Simulation summary

| compound | space group | experiment | theory | remark | bulk modulus [GPa] |
|---|---|---|---|---|---|
| CdHg2ZnTe4 | Amm2 | - | PET-OMat-S (machine-learned potential) | - | 35 |
| Nb4V2Cu3Au | Amm2, no. 38 | - | DFT (PBEsol) | doubtful: it relaxed to a cell whose proportions differ from the given one's by over 8% | 188 |
| YCuIn | C2/m, no. 12 | - | MACE-MPA-0 (machine-learned potential) | - | 66 |
| LuSc4 | I4/mmm, no. 139 | - | PET-OMat-S (machine-learned potential) | - | 47 |
| KAuO | I4/mmm, no. 139 | - | HISS | - | 34 |
| LiZrIn6 | P4/mmm, no. 123 | - | PET-MAD-S 1.6 (machine-learned potential) | - | 58 |
| RbNaMg2As2 | P4mm, no. 99 | - | DFT (PBEsol) | - | 23 |
| TaMoSiC3 | P3m1 | - | hybrid DFT (HSE06) | - | 232 |
| Cs2AgIrCl6 | Fm-3m, no. 225 | - | DFT (PBEsol) | - | 37 |
| hexagonal MoP | - | bulk modulus = 213 GPa (WC-type hexagonal, powder, 300 K, high-pressure synchrotron XRD) | DFT (r2SCAN) | - | 229 |
| K3InCl6 | R-3 | - | PET-OMAD-S (machine-learned potential) | - | 16 |
| AgCd2InS4 | I-42m | - | DFT (PBEsol) | - | 62 |
| CaPdAuAg | I-4m2, no. 119 | - | PET-MAD-S 1.6 (machine-learned potential) | - | 82 |
| NiCu2Ag2 | Cm | - | DFT (PBEsol) | - | 154 |
| BaCa3Te4 | Pm-3m, no. 221 | - | MACE-MPA-0 (machine-learned potential) | - | 35 |
| La3Y2LuSb3Bi3 | Cm, no. 8 | - | DFT (PBEsol) | - | 59 |
| LiScAgAl | F-43m, no. 216 | - | MACE-MPA-0 (machine-learned potential) | - | 70 |
| CdIn4P4Se | R3m | - | MACE-MPA-0 (machine-learned potential) | - | 61 |
| SrMo2Si2C | P4/mmm, no. 123 | - | hybrid DFT (HSE06) | - | 157 |
| MgAg2Sn | P4/mmm, no. 123 | - | SevenNet-l3i5 (machine-learned potential) | - | 62 |
| Cd2HgSSe2 | P3m1, no. 156 | - | MACE-MPA-0 (machine-learned potential) | - | 41 |
| K2GaAlO4 | P2/m, no. 10 | - | DFT (PBEsol) | - | 124 |
| YScTi | I4mm, no. 107 | - | DFT (PBEsol) | - | 57 |
| MgHfPtZn | F-43m, no. 216 | - | DFT (LDA) | - | 146 |
| CaMg2P2 | P-3m1, no. 164 | - | PET-OMAD-S (machine-learned potential) | - | 56 |
| Hf2MoAg | Fm-3m | - | DFT (r2SCAN) | - | 155 |
| MgSc2SnO6 | R3, no. 146 | - | rigid-ion Morse (force field) | - | 179 |
| NbTi2C2N | Amm2 | - | PET-OMat-S (machine-learned potential) | - | 233 |
| Pd4Ga | Cmmm, no. 65 | - | DFT (PBEsol) | - | 168 |
| Nb2AsP | Pc | - | PET-OMat-S+D3(BJ) (machine-learned potential) | - | 186 |
| Ta2NbCN2 | Cm, no. 8 | - | DFT (PBEsol) | - | 334 |
| TiPtS2Se2 | Cm, no. 8 | - | PET-MAD-S 1.6+D3(BJ) (machine-learned potential) | - | 41 |